Computed values

compound; symmetry; case; functional; result; measured
triclinic C₁₇H₁₅NO₄; P1, #1; biaxial ε_∥ = +2%, (001) plane; rVV10; perpendicular strain ε_⊥ along the (001) normal -2.743 %; -
orthorhombic ZnSiO₃; Amm2, #38; in the ZnGeO₃ lattice; G0W0+BSE; "ground-state direct-exciton binding energy 0.828 eV; n_BSE(589 nm) 1.645"; unstrained ZnSiO3 (amorphous): refractive index 1.65 (at 589 nm)
trigonal NaCaInF₆; P3, #143; -; PET-MAD-S 1.6 (machine-learned potential); atomic volume 11.5 Å³/atom; -
tetragonal Ag₅Cu₃; I4mm, #107; -; SCAN+rVV10; ΔE_f 0.08 eV atom⁻¹; -
Ag2CdSiS3Te; Cm; +2.4% biaxial strain in the (001) plane; DFT-HSE06; atomic volume 24.9 Å³/atom; -
27H-SiC; P3m1; -; MACE-MPA-0 (machine-learned potential); atomic volume 10.6 Å³/atom; SiC (R3m): volume 10.33 Å³/atom (diffraction)
BaCaBiBr; R-3m; on the lattice of BaCaSbBr; DFT-r2SCAN; Θ_D (elastic) 164.3 K; -
tetragonal Sb₂RuFeO₆; P4/mmm, #123; -; MACE-MPA-0 (machine-learned potential); atomic volume 12.3 Å³/atom; -